{"compound": "Rh6 Sc1 Zr1", "space_group": "P4/mmm", "method": "PET-OMat-S (machine-learned potential)", "minimum optical phonon frequency ω_min at the Γ point (imaginary modes negative) [cm⁻¹]": 114.7}
{"compound": "Hf1 Hg1 Pd1", "space_group": "P4/nmm", "method": "DFT-r2SCAN", "remark": "without LO-TO splitting", "highest phonon wavenumber at q = 0 (without LO–TO splitting) [cm⁻¹]": 170}
{"compound": "Na2LiP", "space_group": "P63/mmc", "method": "WC", "calculated band-gap energy [eV]": 0.8}
{"compound": "Si5Ge3", "space_group": "P-43m", "method": "DFT-r2SCAN", "volume per atom [Å³/atom]": 21}
{"compound": "Hg1 N1 S1 Y1", "space_group": "R-3m", "method": "r²SCAN+D3(BJ)", "volume per atom [Å³/atom]": 20}
{"compound": "Fe2O5", "space_group": "C2/m", "method": "DFT-r2SCAN", "remark": "not the ground state", "net magnetization [μB per atom]": 0.9}
{"compound": "Bi1 Cu1 S2", "space_group": "Pnma", "method": "PET-OMat-S+D3(BJ) (machine-learned potential)", "average lattice thermal conductivity at 300 K [W m-1 K-1]": 2.779, "orientation-averaged phonon thermal conductivity at 300 K for isotopically pure material [W m-1 K-1]": 2.785, "observed": "thermal conductivity 0.5 W/(m K) (300 K)"}
{"compound": "C2 Ge1 Si1 W4", "space_group": "P-6m2", "method": "DFT-r2SCAN", "formation enthalpy [eV atom⁻¹]": 0.1}